DFT results

B3LYP gives NaAsS2 in P21/c (remark: it relaxed far from the starting structure) a calculated band gap of 2.39 eV. When it is measured, the band gap is 2.23 eV.

DFT-r2SCAN gives cubic BaF2 in Fm-3m a total (electronic + ionic) dielectric constant of 7.7. When it is measured, the static permittivity is 7.32 (292 K, 500 Hz to 100 GHz).